PBEsol predicts that Pb2ZrTiO6 (PZT 50/50) (space group P4/mmm) (at 2.5 GPa) has a volume per atom of 12.9 Å^3/atom.

rev-vdW-DF2 gives Mo1 Te4 Ti1 (space group P-6m2) (-1% uniaxial strain along [1-100]) a volume per atom of 26.0 Å^3/atom.

PBEsol predicts that C1 Ge4 Pb1 Si4 (space group R3m) has a volume per atom of 20.4 Å^3/atom.

PET-OMat-S (machine-learned potential) gives Co1 Fe4 Pt5 (space group P4/mmm) a volume per atom of 13.9 Å^3/atom.

SevenNet-0 (machine-learned potential) gives O6 Sn1 Sr2 Zr1 (space group C2/m) (-0.75% biaxial strain in the (001) plane) a volume per atom of 14.0 Å^3/atom.

CHGNet 0.3.0 (machine-learned potential) predicts that β-sodium disulfide (space group P6_3/mmc) (-0.5% uniaxial strain along [0001]) has a volume per atom of 23.1 Å^3/atom. When unstrained NaS (R-3m) is measured, the volume is 26.23 Å³/atom (diffraction).

r2SCAN gives Ta2CuNiAl8 (space group P4/mmm) a volume per atom of 18.6 Å^3/atom.

MACE-MPA-0 (machine-learned potential) gives F6 In2 K1 Mo1 (space group Fm-3m) a volume per atom of 19.9 Å^3/atom.

PET-OMAD-S (machine-learned potential) predicts that WTiAl10 (space group P312) (-1% uniaxial strain along [0001]) has a volume per atom of 15.3 Å^3/atom.

PET-OMat-S+D3(BJ) (machine-learned potential) gives Al7 Ga1 N8 (space group P3m1) a volume per atom of 10.5 Å^3/atom.

PBEsol predicts that Pb1 S2 Sb1 (space group P6_3/mmc) has a volume per atom of 26.3 Å^3/atom.

PBE gives Al1 C1 Ta1 Ti1 (space group P6_3mc) a volume per atom of 14.2 Å^3/atom.

PBEsol gives Co5 Fe6 Ni1 (space group Pmmm) a volume per atom of 11.0 Å^3/atom.

r2SCAN+rVV10 gives VS2 (vanadium disulfide) (space group P-3m1) a volume per atom of 17.1 Å^3/atom.

PBE gives Au2 In1 (space group P6_3/mmc) a volume per atom of 19.7 Å^3/atom.

PET-OMat-S (machine-learned potential) gives Fe3CoPt4Ni4 (space group Pmm2) (+1% uniaxial strain along [100]) a volume per atom of 12.9 Å^3/atom.